We ran HSE on SrZnO2 in R-3m and found that its computed smallest direct gap is 4.418 eV. Experimentally, SrZnO2 (Pnma) has a band gap of 3.95 eV (nanostructure, optical absorption edge). When the (110) surface of MgInBi in F-43m (12.4 Å film) is calculated with HSE (remark: doubtful: it includes the strain energy of another functional's geometry), the surface energy is 0.51 J/m2. We ran optB88-vdW on Sn substituting for Bi in IrBiS in Pca21 (1 in 8) and found that its substitution energy is -0.06 eV. We ran r2SCAN+SOC on the (010) surface of PbCd3S4 in Cm (10.5 Å film) (remark: doubtful: it includes the strain energy of another functional's geometry) and found that its surface energy is 0.34 J/m2. When Cd3Zn2SSe4 in R3m is calculated with Stillinger-Weber (force field) (remark: without LO-TO splitting), the highest zone-center phonon frequency is 369 cm-1. We ran DFT-LDA on a (1 0 1) slab of silver tetrabromomercurate(II) in I-42m (16.1 Å thick film) and found that its ionization energy is 6.66 eV. We ran TASK on a neutral hydrogen-site vacancy in Sn3Ca5H in Fmmm (supercell size: 36 atoms) and found that its density of states within about 0.4 eV of the Fermi level is 0.427 states/eV per atom. When a (11-20) slab of InScSe2 in R-3m (9.6 Å thick film) is calculated with HSE, the surface energy is 0.56 J/m2. When a neutral oxygen-site vacancy (3-fold site) in H8CdCuO4Cl4 in P-1 (supercell size: 36 atoms) is calculated with GGA-PBEsol, the net spin moment of the cell is 2 μB and the largest spin moment on one atom is 0.583 μB. When the (100) surface of K2NiF4-type Ca2SiO4 in I4/mmm (7.1 Å film) is calculated with PBEsol+D3(BJ), the electron affinity is 1.43 eV. We ran PET-OMat-S (machine-learned potential) on substitutional indium on the tin site in SnPt2Ca2 in C2/m (1 out of 6) and found that its substitution energy is 0.24 eV. When the (10-10) surface of SrCaF2 in R-3m (11.8 Å film) is calculated with r²SCAN, the density of states within about 0.2 eV of the Fermi level is 0.301 states/eV per atom. We ran optPBE-vdW on a neutral Mn-on-Co antisite (site 4 of 5) in Mn2FeCo5B4 in Cm (36-atom cell, from the pure elements) (remark: doubtful: it includes the strain energy of another functional's geometry) and found that its formation energy is -0.16 eV. When neutral interstitial carbon in InRu3Zr2 in P4/mmm (vs. pure elements, 24 atoms/cell) is calculated with HSE (remark: doubtful: it includes the strain energy of another functional's geometry), the formation energy is 1.02 eV. When Cs3TaS2Se2 in Fmm2 is calculated with DFT-LDA, the formation energy is -1.40 eV/atom. When neutral interstitial carbon in CoLa2MgC in P4/mmm (vs. pure elements, 30 atoms/cell) is calculated with r²SCAN, the formation energy is -0.29 eV. When S substituting for As in K2Ca2PAs in P4mm (1 in 4) is calculated with PET-OMat-S+D3(BJ) (machine-learned potential), the substitution energy is -1.32 eV. When substitutional silicon on the carbon site (site 1 of 2) in ZnSrC2N4 in P21/m (1 out of 8) is calculated with r²SCAN, the lattice constant a is 3.594 Å, the lattice constant b is 6.391 Å, the lattice constant c is 10.31 Å, the mean distance from the doped site to its 2 nearest neighbours is 1.586 Å and the change in volume per atom is 1.889 %. We ran PET-OMat-S (machine-learned potential) on neutral palladium on the platinum site in CuPdPt2Sc4 in R-3m (vs. pure elements, 32 atoms/cell) and found that its formation energy is 0.79 eV. When a (110)-oriented film of Al4Mn (around 9 Å thick, {210} surface in the parent cubic setting, substitutional In on the outermost Al sites) is calculated with GGA-PBEsol, the density of states within about 0.2 eV of the Fermi level is 0.598 states/eV per atom, the spin polarisation near the Fermi level is -7.83 % and the largest spin moment on one atom is 1.688 μB. When InAu4Sc2Mg in R-3m is calculated with GGA-PBEsol, the bulk modulus is 114 GPa. We ran SCAN+rVV10 on GeSi3C3Sn in P3m1 and found that its formation energy is 0.38 eV/atom. When substitutional lutetium on the yttrium site (next to 2 Al, 10 Y and 1 Zn) in Al2ZnY8 in P-1 (1 out of 24) is calculated with GGA-PBEsol, the density of states within about 0.4 eV of the Fermi level is 1.054 states/eV per atom. When substitutional rubidium on the barium site (5-fold site) in Al6Ba5 in P-6m2 (1 out of 15) is calculated with r²SCAN, the substitution energy is 0.99 eV.